Computed values

PBEsol predicts that Au2ZnSiS4 [Pc] has an electron effective mass m* of 0.70 m0.

SCAN+rVV10 predicts that cubic Mn2V [Fd-3m] has a volume of 11.4 A^3/atom.

MACE-MPA-0 (machine-learned potential) gives orthorhombic MoTaW5 [Fmm2] a G_VRH of 132.4 GPa, an aggregate Young's modulus Y (VRH) of 351.9 GPa, a Poisson's ratio ν_H in the Hill approximation of 0.329, a longitudinal acoustic velocity (polycrystalline average) of 5.466 km s⁻¹, a transverse acoustic velocity v_T in polycrystalline form of 2.757 km s⁻¹ and a θ_D from the mean sound velocity of 363.0 K.

PBEsol gives hexagonal CoFe9Mn2 [P-6m2] (-3% uniaxial strain along [0001]) a DOS near E_F (about ±0.4 eV) of 1.243 states/eV per atom and a spin polarisation in the vicinity of the Fermi level of 1.66 %.

PBEsol predicts that tetragonal Pt3Ta [I4/mmm] has a min. optical phonon freq. at Γ (imag. as negative) of 76.39 1/cm.

r2SCAN predicts that tetragonal Cu3Pd5 [P4/mmm] (+2.25% shear strain between [100] and [001]) has a DOS near E_F (about ±0.2 eV) of 0.947 states/eV per atom, a strain energy per atom of 1.978 meV atom⁻¹ and a τ_shear of 2.041 GPa.

PBEsol predicts that monoclinic AgAu8Sn2 [C2/m] (-1% uniaxial strain along [100]) has a DOS near E_F (about ±0.4 eV) of 0.294 states/eV per atom, a strain energy per atom of 0.332 meV atom⁻¹ and an axial stress under uniaxial loading (tensile positive) of -0.590 GPa.

v2-sregTM gives tetragonal BGaZr4 [P4/mcc] (on the lattice of Ta4GaB) (remark: doubtful: the average over energy may be far from the value at the Fermi level itself, and can even change the other way) a DOS near E_F (about ±0.4 eV) of 0.839 states/eV per atom.

r2SCAN predicts that rhombohedral C3PZr4 [R-3m] has a K_0 of 201 GPa.

r²SCAN+SOC predicts that 1T-chromium ditelluride [P-3m1] has a net magnetization of 0.86 Bohr magnetons per atom. Experiment gives it a saturation moment per atom of 0.5667 μB.

SevenNet-0+D3(BJ) (machine-learned potential) predicts that monoclinic FScSe [C2/m] has a min. optical phonon freq. at Γ (imag. as negative) of 77.70 1/cm.

PBEsol gives MnFe3PtNi [Pmm2] (remark: doubtful; without LO-TO splitting) an ω_max(Γ) of 272 1/cm.

LDA gives orthorhombic CdLi2Se4Si [Pmn21] (remark: doubtful) a hole conductivity effective mass (directional harmonic mean) of 1.266 m0.

HSE06 predicts that triclinic As2In7N3Sb2 [P1] (at 0.5 GPa) has a calculated energy band gap of 0.00 eV.

LDA predicts that orthorhombic AgBr2Cl2LiTl2 [Pmm2] (on the lattice of Cs2LiAgBr2Cl2) has a calculated E_g (direct) of 2.498 eV.

TASK predicts that stannite-type CdCu2SiTe4 has a hole conductivity effective mass (directional harmonic mean) of 0.258 m0.

TM predicts that monoclinic Pt3Si has a DOS near E_F (about ±0.2 eV) of 0.218 states/eV per atom.

PBEsol predicts that SnIn2Se2Te2 [I-4m2] has a volume of 28.2 A^3/atom.

HSEsol gives orthorhombic In3S [Imm2] (remark: doubtful: it relaxed to a cell whose proportions differ from the given one's by over 8%) a DOS near E_F (about ±0.2 eV) of 0.231 states/eV per atom and a mean carrier speed at the Fermi energy of 8.278 10⁵ m/s.

PBEsol predicts that cubic CoNi5O8 [F-43m] (+2% biaxial strain in the (111) plane, other dimensions held) has a mean distance to the closest neighbouring atom of 1.908 Å, a minimum distance from Ni to its nearest neighbors of 1.902 Å and a maximum first-shell Ni–neighbour separation r_max of 1.981 Å.

HSE03 gives LaRuPtSi2 [P4/nmm] a volume of 17.7 A^3/atom.

PET-OMAD-S (machine-learned potential) predicts that tetragonal NbRh6Ta [P4/mmm] (-3% biaxial strain in the (001) plane) has a volume of 13.7 A^3/atom.

mBJ gives hexagonal AsBeNa [P63/mmc] a calculated energy band gap of 2.30 eV.

rVV10 predicts that orthorhombic C14H9I [Pnma] has a min. optical phonon freq. at Γ (imag. as negative) of 19.32 1/cm.

HSE06 predicts that tetragonal C2CoU2 [I4/mmm] has a formation energy from the elements of -0.15 eV/atom.

SevenNet-0+D3(BJ) (machine-learned potential) gives MgCdSn2O4 [Pmm2] a volume of 16.5 A^3/atom.

LDA gives cubic AlCuGaPt [F-43m] a volume of 13.4 A^3/atom.

r2SCAN gives orthorhombic zirconium monosilicide (ZrSi) [Cmmm] (on the lattice of TaSi) a mean distance to the closest neighbouring atom of 2.585 Å and a ⟨d_NN⟩ (Zr site, 12-fold coordination) of 2.839 Å.

HSE06 gives tetragonal lanthanum orthoarsenate (LaAsO4) [I41/amd] (-1% biaxial strain in the (001) plane) a calculated energy band gap of 6.09 eV.

LDA predicts that orthorhombic RuTi3 [Immm] has a DOS near E_F (about ±0.2 eV) of 1.080 states/eV per atom and a mean carrier speed at the Fermi energy of 2.842 10⁵ m/s.

TPSS gives trigonal CdMg2S4Zn [P3m1] a calculated energy band gap of 2.14 eV.

revTPSS gives IrAg [Pm-3m] (remark: doubtful: it includes the strain energy of another functional's geometry) a formation energy from the elements of 0.80 eV/atom.